crystal & space group & system & observed & method & remark & result \\
\hline
PdPtGeSi & P21 & superlattice with 2/2 periodicity & - & revPBE & - & mean density of states in a window of roughly ±0.4 eV centred on EF 0.289 states/eV per atom \\
ThCr2Si2-type SrCo2P2 & - & - & volume 16.71 Å³/atom (diffraction) & GGA-PBE & - & mean atomic volume 17 Å³ per atom \\
Ti4CoNiCu2 & P4mm & 1 + 1 superlattice & - & EAM (force field) & - & elastic-constant Debye temperature TD 329.0 K \\
Sb2Se2Te & - & sheet & - & PBE+D3(BJ) & - & formation energy per atom -0.1 eV/atom \\
Li2Ag3Au3 & P-6m2 & 1 + 1 superlattice & - & PET-MAD-S 1.6 (machine-learned potential) & - & formation energy per atom -0.2 eV/atom \\
Co2Ni2SiGe3 & P1 & 2 + 2 superlattice & - & MACE-MPA-0 (machine-learned potential) & - & formation energy per atom -0.3 eV/atom \\
Zn2PI & - & sheet, bilayer, one layer rotated by 180°, I directly above P & - & PBE+D3 & doubtful & IP 4.4 eV \\
AlSb & - & - & bulk modulus 58.1 GPa & PET-MAD-S 1.6 (machine-learned potential) & - & K0 51 GPa \\
Al3Ga3P2As2Sb2 & Pm & superlattice with 1/1 periodicity & - & GGA-PBEsol & - & electron effective mass 0.15 mₑ \\
Bi2S3 & - & sheet & - & HSE06+D3(BJ) & - & IP 6.9 eV \\
Ni6GaGe & P4/mmm & 1 + 1 superlattice & - & r²SCAN+rVV10 & doubtful & mean density of states in a window of roughly ±0.4 eV centred on EF 0.621 states/eV per atom; DOS spin polarization near EF -43.47 % \\
MoTe2 & - & sheet, double layer, interlayer rotation 180°, Te–Te eclipsed across the interface & - & r²SCAN+rVV10 & - & unit-cell edge length a 3.542 angstrom; average nearest-neighbor distance ⟨dNN⟩ 2.723 angstrom; thickness between the outermost atoms 11.44 angstrom; center-to-center interlayer distance 7.840 angstrom \\
WC-type NbN & P-6m2 & - & volume 10.44 Å³/atom (diffraction) & WC & - & mean atomic volume 11 Å³ per atom \\
GaAlAsP & Pmm2 & 3 + 3 superlattice & - & GGA-PBEsol & - & avg. distance from As to its 4 NNs 2.439 angstrom \\
Pb2Sn2Se2TeS & P4/mmm & 2 + 2 superlattice & - & SevenNet-l3i5 (machine-learned potential) & - & mean atomic volume 30 Å³ per atom \\
InAlAsP & Pmm2 & - & - & GGA-PBEsol & - & mean atomic volume 24 Å³ per atom \\